At the PBE level, Hf4ZnSn in C2/m shows a theoretical E_gap of 0.0 eV.
At the PBEsol level, Si substituting for Al (next to 6 Al and 6 Nb) in TiNbAlC in P-6m2 (1 in 8) shows a substitution energy E_sub of -0.1 eV.
According to HSEsol, orthorhombic tridymite (SiO2) in C2221 has a theoretical E_gap of 7.3 eV. Experiment gives SiO2 (phase not stated) a band gap of 8.95 eV.
According to MACE-MPA-0 (machine-learned potential), tetragonal CrB in I41/amd has an average volume per atom of 8 A^3/atom. Experimentally, CrB (Cmcm) has a volume of 8.50 Å³/atom (diffraction).